Mg2TaIn (P4/mmm, no. 123), on the lattice of Mg2HfIn | DFT-HSE06 | density of states N(E) averaged over approximately EF ± 0.2 eV 0.295 states/eV per atom | average Fermi velocity 5.722 10⁵ m/s
CsRb3Au2Bi2 (Pm, no. 6) | MACE-MPA-0+D3(BJ) (machine-learned potential) | V/N 39.1 Å³ per atom
InGa2AlAsP3 (Cm) | DFT-HSE06 | computed band gap Eg 1.93 eV
VP2 (C2/m), -0.8% uniaxial strain along [001] | DFT-r2SCAN | a-axis lattice constant 8.406 Å | length of lattice vector b 3.116 Å | c 7.100 Å | calculated density 4.611 g/cm^3 | mean nearest-neighbour distance 2.368 Å | shortest V–neighbor distance in the first coordination shell 2.415 Å [observed: VP2 (C2/m): a = 8.463, b = 3.105, c = 7.169 Å (Rietveld refinement of powder XRD, on the paper's own axes); unstrained VP2 (C2/m): density = 4.557 g/cm³ (X-ray)]
La2Co2PbSi (P4mm, no. 99), on the lattice of La2Co2GeSi | PBEsol+SOC | net magnetization 0.12 μ_B/atom
InAl2GaP2Bi2 (Amm2, no. 38) | DFT-r2SCAN | V/N 27.1 Å³ per atom
Ti8Mo2NiPt (I4/mmm, no. 139) | DFT (LDA) (remark: doubtful: it includes the strain energy of another functional's geometry) | mixing enthalpy with respect to P4/mmm Ti4MoNi and P4/mmm Ti4MoPt -3.932 meV/atom
RbAgBr2 (R-3m, no. 166), on the lattice of RbKBr2 | DFT-HSE06 | computed band gap Eg 3.38 eV
YAgF4 (P4/mmm, no. 123) | PET-MAD-S 1.6 (machine-learned potential) | K0 87 GPa
Sc2Y (I4/mmm) | DFT-r2SCAN | V/N 27.7 Å³ per atom
NaLi2Sb (Fm-3m, no. 225) | DFT-PBEsol | mean electronic dielectric constant ε∞ 9.069 | polarization-averaged long-wavelength refractive index 3.012 | extraordinary minus ordinary refractive index 0.000
Al2PSb (R3m, no. 160), +1.2% biaxial strain in the (0001) plane | DFT-PBEsol | computed band gap Eg 0.35 eV
InB3PSb3 (Pmm2, no. 25) | WC (remark: doubtful: it includes the strain energy of another functional's geometry) | formation energy 0.26 eV atom⁻¹
Sr2AgAuCu2Si4 (C222) | MACE-MPA-0 (machine-learned potential) | shear modulus (VRH average) 40.67 GPa | aggregate Young's modulus Y (VRH) 103.8 GPa | largest normal-mode wavenumber at the simulation cell's Brillouin-zone center 364.9 cm^-1 | mixing enthalpy with respect to I-4m2 SrAuCuSi2 and I-4m2 SrAgCuSi2 -1.519 meV/atom | Poisson's ratio (Voigt–Reuss–Hill average) 0.275 | longitudinal sound velocity vl (polycrystalline) 4.581 km s⁻¹
PbHfO3 (R3m, no. 160) | DFT-PBEsol | formation energy -2.66 eV atom⁻¹
Ni7Ge (Fm-3m, no. 225), +1.2% biaxial strain in the (001) plane | optB88-vdW | computed band gap Eg 0.00 eV
GeSb4Se7 (P-3m1, no. 164), +4.5% shear strain between [1-100] and [0001] | DFT (LDA) | energy relative to the unstrained structure 6.812 meV/atom | shear stress τ 2.008 GPa
Cd2STe (Pmn21, no. 31), at 1 GPa | DFT-HSE06 | computed smallest valence-to-conduction band gap at the same k-point 1.267 eV
Zr3RhCu2Al3 (P-62m, no. 189) | DFT-PBEsol | V/N 16.5 Å³ per atom
NbRhNi2 (P4/mmm) | DFT-r2SCAN | bulk resistivity at room temperature 9.3 μΩ·cm
SrSnS2 (Cm, no. 8) | DFT-PBEsol | formation energy -1.34 eV atom⁻¹
RhCuTe4 (P2/m, no. 10), +0.8% uniaxial strain along [100] | DFT-r2SCAN | a-axis lattice constant 5.455 Å | length of lattice vector b 3.964 Å | c 7.202 Å | calculated density 7.219 g/cm^3 | mean nearest-neighbour distance 2.621 Å | shortest Cu–neighbor distance in the first coordination shell 2.577 Å
AlB2-type TiB2 | DFT-PBEsol | θD from the mean sound velocity 1234 K [observed: Debye temperature = 820 K (calorimetric, low-temperature heat capacity)]
C (Fd-3m, no. 227), +2.4% uniaxial strain along [111], other dimensions held | LCBOP (force field) | energy relative to the unstrained structure 11.83 meV/atom | stress along the uniaxial loading direction (positive for tension) 27.89 GPa
BaSr2Bi2 (P-3m1, no. 164) | LDA+SOC (remark: doubtful: it includes the strain energy of another functional's geometry) | formation energy -0.93 eV atom⁻¹
Zn4Sn3GeN8 (P1), at 10 GPa | DFT-HSE06 | distance from Ge to its farthest first-shell neighbor 1.856 Å | change in cell volume -5.431 %
PdCuMg2 (P4/mmm, no. 123) | DFT-PBEsol (remark: without LO-TO splitting) | maximum zone-center phonon frequency (no LO-TO splitting) 294 cm^-1
SnN (P-62m, no. 189) | DFT-r2SCAN | computed band gap Eg 0.00 eV
TiAl5 (Amm2, no. 38) | DFT-HSE06 | density of states N(E) averaged over approximately EF ± 0.2 eV 0.428 states/eV per atom
Ca2MgSe3 (P-3m1, no. 164) | DFT-r2SCAN (remark: without LO-TO splitting) | maximum zone-center phonon frequency (no LO-TO splitting) 290 cm^-1
hcp Ga (P63/mmc) | DFT (LDA) | density of states N(E) averaged over approximately EF ± 0.2 eV 0.376 states/eV per atom | average Fermi velocity 16.00 10⁵ m/s
AlGaSnI6 (R3, no. 146), +0.5% uniaxial strain along [1-100] | rVV10 | energy relative to the unstrained structure 0.059 meV/atom | stress along the uniaxial loading direction (positive for tension) 0.092 GPa